Simulation summary

DFT-HSE06 gives Sn2CSi5 [P-42m] an E_f of 0.42 eV atom⁻¹.
DFT (LDA) predicts that ordered In0.5Ga0.5P0.25As0.75 [R3m] ((10-10) in-plane biaxial strain of +3%) has an energy difference ΔE with respect to the unstrained lattice of 16.86 meV per atom and an average in-plane normal stress (+ tensile, − compressive) of 3.619 GPa.
HSE12 gives KH2N [Cm] a calculated band gap Eg of 3.75 eV.
HSE03 predicts that InGa3BBi5 [R3m] (lattice parameters set to InGa3BSb5 values) has a calculated band gap Eg of 0.00 eV.
DFT-PBEsol gives CaInLaGa [F-43m] a Debye temperature derived from elastic moduli of 239.2 K.
DFT-HSE06 predicts that AlIn3N2PAs [P1] (uniaxially strained by -2% along [001]) has a V/N of 18.7 Å3/atom.
DFT (LDA) predicts that In4P2AsSb [P-4m2] has a V/N of 27.2 Å3/atom.
PBEsol+SOC gives C15b MgYNi4 a density of electronic states g(E) within roughly 0.2 eV on either side of the Fermi level of 0.865 states/eV per atom.
HISS predicts that ordered MnS0.75Se0.25 [Cm] (remark: not the ground state) has a calculated band gap Eg of 2.39 eV.
DFT-r2SCAN predicts that Sc3ZnAl2 [P4/mmm] ((110) plane strained biaxially by +3%, remaining dimensions unchanged) has a softest optical mode frequency at q = 0 (negative if unstable) of 108.0 cm⁻¹.
DFT-HSE06 gives Ga4Al3NAs6 [R3m] (on the lattice of Ga4Al3NP6) a calculated smallest valence-to-conduction band gap at the same k-point of 0.623 eV.
vdW-DF-cx predicts that AuCu [Pm-3m] has an E_f of -0.05 eV atom⁻¹. As measured, AuCu (P4/mmm) has a formation enthalpy of -18 kJ/mol.
DFT-PBEsol predicts that ordered Sc0.5Ga0.125Al0.375N [R3m] has an E_f of -1.50 eV atom⁻¹.
optB88-vdW predicts that zinc-blende GaP [F-43m] has a V/N of 21.1 Å3/atom. In experiments on it, the volume is 20.24 Å³/atom (diffraction).
PET-OMat-S (machine-learned potential) gives Ti3N [P6322] a softest optical mode frequency at q = 0 (negative if unstable) of 145.1 cm⁻¹.
DFT-r2SCAN gives SnGe8Pb3 [Pmm2] (P = 0.5 GPa) a density of electronic states g(E) within roughly 0.4 eV on either side of the Fermi level of 0.140 states/eV per atom.